- 3R β-CuCNS, (10$\bar{1}$0)-plane biaxial strain: -1%: WC mean atomic volume 17 A^3/atom [experiment: unstrained CuCNS (Pbca): volume = 16.53 Å³/atom (diffraction)]